Computed values

Formula, Symmetry, Case, Functional, Result, observed
Cu5 Ta3, "Cmmm, orthorhombic", using the Ta₃Co₅ cell parameters, DFT (LDA), electronic density of states near the Fermi level (within about 0.2 eV) 0.748 states/eV per atom, -
ordered GeSe₀.₇₅Te₀.₂₅, "Pm, monoclinic", -, DFT (LDA), hole eff. mass (directional harmonic avg.) 0.369 m_e, -
alpha-PbO2-type SnO2, Pbcn, "+2.4% uniaxial strain along [001], other dimensions held", HSEsol, theoretical minimum direct energy gap 2.760 eV; median optical excitation energy 10.43 eV, "SnO2 (Pbcn): band gap 3.74 eV (film, optical transmission)"
N2 Se1 Ti2, "P6₃/mmc, hexagonal", -, SevenNet-l3i5 (machine-learned potential), atomic volume 13 A^3/atom, -